According to revPBE, Sr₂HfSiO₆ [P4/mmm] (5 GPa) has a computed energy gap of 3.8 eV.
At the RPBE level, ZrMoN₂ [P3̄m1] shows a computed energy gap of 0.0 eV.
According to revPBE+D3(BJ), CsPbCl2Br [P4/mmm] has a computed energy gap of 2.0 eV. In experiments on CsPbCl2Br (alloy, Pnma), the band gap is 2.88 eV.
At the r²SCAN+D3(BJ) level, La₃Al₃N₂O₆ [Cm] (+2.4% uniaxial strain parallel to [001]) shows a computed energy gap of 2.9 eV.
At the DFT-PBE level, Sc₂InGaAl₂N₆ [P1] shows a computed energy gap of 2.1 eV.
According to mBJ+SOC, KLaSn₂O₆ [P4/mmm] (10 GPa) has a computed energy gap of 3.9 eV.
According to DFT-PBE, 2H-SiGe (-2.4% (0001) biaxial strain, out-of-plane dimension fixed) has a computed energy gap of 0.3 eV. As measured, Si0.5Ge0.5 (alloy, amorphous) has an optical gap of 1.43 eV (film, hydrogenated a-Si,Ge:H, about 50 at.% Ge, magnetron sputtered, Tauc plot).
According to DFT-r2SCAN, A15 trivanadium silicide [Pm3̄n] (+1% (111) biaxial strain, out-of-plane dimension fixed) has a computed energy gap of 0.0 eV. Experiment gives unstrained V3Si (Pm-3n) a band gap of 0 eV (a metal, no gap).
According to PW91, Al2PSb [P-4m2] (-1.2% uniaxial strain along [100]) has a computed energy gap of 0.6 eV.
According to DFT (LDA), an ultrathin sheet of Hg₃AsSe₄I (both in-plane lattice constants changed by +1%) has a computed energy gap of 2.1 eV.
According to WC, CuAlO2 [Pna21] (+3% biaxial strain in the (010) plane) has a computed energy gap of 0.7 eV.
According to r²SCAN+D3(BJ), In₂PCl [R3m] has a computed energy gap of 1.4 eV.